DFT results

formula & space group & case & method & remark & formation energy [eV/atom] & observed \\
\hline
Ta4Nb3 & P6/mmm & - & PET-MAD-S 1.6 (machine-learned potential) & - & 0.12 & - \\
ordered HfSe$_{1.25}$S$_{0.75}$ & Pm & - & vdW-DF2 & - & -1.51 & - \\
GaIn$_{3}$N$_{3}$Sb & Amm2 & - & MACE-MPA-0 (machine-learned potential) & - & 0.15 & - \\
BiAg$_{3}$Se$_{4}$ & Pc & - & vdW-DF3-opt2 & doubtful: it includes the strain energy of another functional's geometry & 0.00 & - \\
CdBa$_{2}$S$_{3}$ & Pnma & - & MACE-MPA-0 (machine-learned potential) & - & -1.62 & - \\
GaNi$_{3}$Ca$_{2}$ & R$\bar{3}$m & - & BEEF-vdW & - & -0.32 & - \\
NiLa$_{2}$S$_{4}$ & Fmmm & - & r2SCAN+rVV10 & doubtful: it includes the strain energy of another functional's geometry & -1.97 & - \\
AlP & P6$_{3}$/mmc & - & SG4 & - & -0.27 & AlP (F-43m): formation enthalpy -164.5 kJ/mol (298 K, relative to white phosphorus) \\
Fe$_{7}$Zr$_{4}$Ge$_{6}$ & Im$\bar{3}$m & - & TM & doubtful: it includes the strain energy of another functional's geometry & -0.57 & - \\
ZrSiO$_{4}$ & R$\bar{3}$m & - & MACE-MPA-0 (machine-learned potential) & - & -2.58 & ZrSiO4 (I41/amd): formation enthalpy -2024 kJ/mol (298 K, NIST-JANAF thermochemical tables) \\
HfKS$_{2}$ & R$\bar{3}$m & - & MS2 & doubtful: it includes the strain energy of another functional's geometry & -1.58 & - \\
Al$_{8}$P$_{5}$Bi$_{3}$ & Amm2 & - & DFT-LDA & doubtful: it includes the strain energy of another functional's geometry & -0.26 & - \\
V$_{3}$C & Pnma & - & mBEEF & doubtful: it includes the strain energy of another functional's geometry & -0.36 & - \\
Al$_{2}$Cu$_{2}$PtIr & Fmm2 & - & hybrid DFT (HSE06) & - & -0.20 & - \\
AlRhMnNb & F$\bar{4}$3m & - & RPA@PBEsol & doubtful: it includes the strain energy of another functional's geometry & -0.52 & - \\
ordered Rb$_{0.5}$K$_{0.5}$Co$_{2}$Te$_{2}$ & C2/m & ferromagnetic configuration & DFT (PBEsol) & doubtful & -0.29 & - \\